double perovskite Cs2TlAgBr6; RPBE; V/N: 39.3 A^3/atom
Sr5Nb4O15 in P-3c1; DFT (r2SCAN); V/N: 13.3 A^3/atom; vs expt.: volume = 13.30 Å³/atom (293 K, diffraction)
WOF4 in P-1, No. 2; DFT (r2SCAN); V/N: 14.7 A^3/atom; vs expt.: WOF4 (C2/m): volume = 14.86 Å³/atom (diffraction)
wolframite InNbO4; DFT (r2SCAN); V/N: 12.1 A^3/atom; vs expt.: volume = 11.96 Å³/atom (diffraction)
C15 LaRh2 in Fd-3m; DFT-PBEsol; V/N: 18.1 A^3/atom; vs expt.: volume = 18.63 Å³/atom (diffraction)
orthorhombic GeS in Pnma, No. 62; r²SCAN0; V/N: 22.2 A^3/atom; vs expt.: volume = 20.48 Å³/atom (diffraction)
α-Pt2Si; vdW-DF2; V/N: 17.2 A^3/atom; vs expt.: volume = 15.49 Å³/atom (diffraction)
PbSiO3 in P2/c; revPBE+D3; V/N: 15.0 A^3/atom; vs expt.: volume = 14.93 Å³/atom (diffraction)
Ni3B in Pnma; revPBE+D3; V/N: 9.0 A^3/atom; vs expt.: volume = 9.48 Å³/atom (293 K, diffraction)
CrOCl in Pmmn; vdW-DF2; V/N: 17.0 A^3/atom
hexagonal TbInO3 in P63cm, No. 185; rev-vdW-DF2; V/N: 14.3 A^3/atom; vs expt.: volume = 14.14 Å³/atom (273 K, diffraction)
half-Heusler MnNiSb; revPBE+D3 (remark: D3 may have made this false); V/N: 16.4 A^3/atom; vs expt.: volume = 17.29 Å³/atom (diffraction)
chalcopyrite AgAlSe2 in I-42d, No. 122; rev-vdW-DF2; V/N: 24.8 A^3/atom; vs expt.: volume = 23.83 Å³/atom (diffraction)
Heusler Ru2TiSn; DFT-PBE; V/N: 15.6 A^3/atom
orthorhombic perovskite LaInO3; revPBE+D3; V/N: 14.2 A^3/atom; vs expt.: volume = 13.97 Å³/atom (295 K, diffraction)
vysotskite (PdS) in P42/m; DFT-PBE; V/N: 17.7 A^3/atom; vs expt.: volume = 17.07 Å³/atom (diffraction)
LuNi2B2C in I4/mmm, No. 139; DFT (r2SCAN); V/N: 10.4 A^3/atom
chromium boride Cr3B4 in Immm, No. 71; revPBE+D3; V/N: 7.7 A^3/atom; vs expt.: volume = 8.20 Å³/atom (diffraction)
hexagonal CrH in P63/mmc; revPBE+D3; V/N: 6.4 A^3/atom
Na2Ti2Sb2O in I4/mmm, No. 139; r²SCAN+D4; V/N: 20.3 A^3/atom; vs expt.: volume = 20.40 Å³/atom (diffraction)
YSAG (Y3Sc2Al3O12); revTPSS; V/N: 11.8 A^3/atom; vs expt.: volume = 11.55 Å³/atom (diffraction)
barium copper germanide Ba4Cu3Ge20 in Pm-3n, No. 223; DFT (r2SCAN); V/N: 22.6 A^3/atom; vs expt.: volume = 22.53 Å³/atom (diffraction)
KAsSe2 in Cc; DFT-PBEsol; V/N: 30.6 A^3/atom; vs expt.: KAsSe2 (P1): volume = 30.79 Å³/atom (diffraction)
intermetallic ScNi in Pm-3m, No. 221; revTPSS; V/N: 15.3 A^3/atom; vs expt.: volume = 15.94 Å³/atom (diffraction)